Calculated properties

compound; space group; functional; theoretical minimum direct band gap [eV]; experimental value
V2O5; P4/n; hybrid DFT (HSE06); 2.64; V2O5 (Pmmn): smallest direct gap = 2.3 eV (powder, diffuse reflectance)